Calculated properties

DFT (PBEsol) gives a neutral Ge-on-Ni antisite (next to 6 Ga, 1 Ge and 6 Ni) in Ni4Ga3Ge [R3] (32-atom cell) a density of states within about 0.4 eV of the Fermi level of 0.351 states/eV per atom.
DFT (PBEsol) predicts that Y₄Hf₂As₃P₃ [No. 8] has an energy of formation of -1.5 eV/atom.
DFT (PBEsol) predicts that the (11-20) face of ruthenium thallium fluoride RuTlF₆ [No. 166] (11.6 Å film) has a net moment of 0.4 μB/atom.
HSE06 hybrid DFT gives the (100) face of strontium silver gallium silicide SrAg₂GaSi [No. 107] (4.4 Å film) (remark: doubtful: it includes the strain energy of another functional's geometry) a surface energy of 0.9 J/m2.
DFT-LDA predicts that the (110) face of Ba₈CuGa₂ intermetallic [No. 12] (10.8 Å film) has a work function of 0.6 eV.
r2SCAN+D3(BJ) predicts that CuSiO3 [Pmma] (remark: not the ground state; doubtful) has a calculated widest gap near the Fermi level of 1.440 eV. In the lab, CuSiO3 (dehydrated dioptase, R-3) shows a band gap of 3.52 eV (powder, 300 K, UV-VIS reflectance).
r2SCAN meta-GGA predicts that Ti substituting for V in V2MoMn [Fm-3m] (12.5% Ti) has a density of states within about 0.4 eV of the Fermi level of 0.726 states/eV per atom.
HSE06 hybrid DFT predicts that a neutral In vacancy in InAu2Bi [Pmmn] (32-atom cell, from the pure elements) (remark: doubtful: it includes the strain energy of another functional's geometry) has a defect formation energy of 1.5 eV.
HSE12s gives the (001) surface of Ti3W [Cmcm] (4.4 Å film) a calculated band gap of 0.0 eV.
r2SCAN+D3(BJ) predicts that boron at the sulfur position (B_S) (site 3 of 3) in platinum sesquisulfide [No. 12] (1 in 18) has a lattice constant a of 6.135 Å, a lattice constant b of 3.542 Å, a lattice constant c of 16.64 Å, a mean distance from the doped site to its 3 nearest neighbours of 2.051 Å and a change in volume per atom of 0.475 %.
r2SCAN meta-GGA predicts that K₂Sb₂STe₂Se [No. 1] has a volume of 37 Å³/atom.
PET-OMat-S (machine-learned potential) gives a neutral Se interstitial in Zn5S2SeTe2 [I-4m2] (30-atom cell, from the pure elements) a defect formation energy of 1.5 eV.
DFT (PBEsol) predicts that the (100) face of bismuth indium selenide BiInSe₃ [No. 62] (4.9 Å film) has an electron affinity of 4.8 eV.
HSE06 hybrid DFT predicts that neutral argon at an interstitial site (Arᵢ) in barium tin sulfide Ba₅SnS₆ [No. 12] (36-atom cell) has a calculated widest gap near the Fermi level of 2.476 eV and a calculated gap between filled and empty levels of 2.476 eV.
r2SCAN-L gives neutral antisite copper on the platinum sublattice (Cu_Pt) in PtNiCuAl₃ intermetallic [No. 156] (36-atom cell) a density of states within about 0.4 eV of the Fermi level of 0.267 states/eV per atom.
vdW-DF-cx gives BiTeSeCl₄ [No. 2] (remark: doubtful: it includes the strain energy of another functional's geometry) an energy of mixing from BiTe2Cl4 and BiSe2Cl4 in the P-1 structure of -21.00 meV/atom.
HSE06 hybrid DFT predicts that aluminum at the mercury position (Al_Hg) (site 2 of 2) in cadmium mercury telluride CdHg₃Te₄ [No. 115] (1 in 12) has a substitution energy of 0.1 eV.
r2SCAN meta-GGA gives Pb substituting for Al (next to 6 Al, 2 Fe and 4 La) in LaFeAl4 [Pmma] (1 in 16) a substitution energy of 0.5 eV.
HSE06 hybrid DFT predicts that the indium gallium nitride In₃Ga₂N₅ [No. 119] has a calculated widest gap near the Fermi level of 1.111 eV and a calculated gap between filled and empty levels of 1.111 eV.
DFT-LDA predicts that the (100) face of niobium titanium carbide Nb₂Ti₃C₅ [No. 12] (8.9 Å film) has a work function of 3.8 eV.
r2SCAN meta-GGA predicts that a hexagonal Ni₃In(0001) slab (8.3 Å film) has a density of states within about 0.2 eV of the Fermi level of 0.772 states/eV per atom, a spin polarisation near the Fermi level of -51.10 % and a largest spin moment on one atom of 0.440 μB.
MACE-MPA-0 (machine-learned potential) gives Sc₈CdAg₃ intermetallic [No. 12] an energy of formation of -0.2 eV/atom.
r2SCAN meta-GGA predicts that the lanthanum palladium gallium silicide La₂Pd₄Ga₃Si [No. 21] has a density of states within about 0.4 eV of the Fermi level of 0.551 states/eV per atom.
rMS-RPBEl gives a neutral Si vacancy in ThCr2Si2-type LaCo2Si2 [I4/mmm] (25-atom cell) a density of states within about 0.4 eV of the Fermi level of 0.655 states/eV per atom.